r2SCAN meta-GGA predicts that Pd3P [Pnma] (+0.8% uniaxial strain along [010]) has a volume of 14.7 Å³/atom. When unstrained Pd3P (Pnma) is measured, the volume is 14.35 Å³/atom (diffraction). DFT (PBEsol) predicts that Sr2SnZrO6 [I4/m] (remark: doubtful) has a hole mass (harmonic mean over directions) of 2.381 m_e.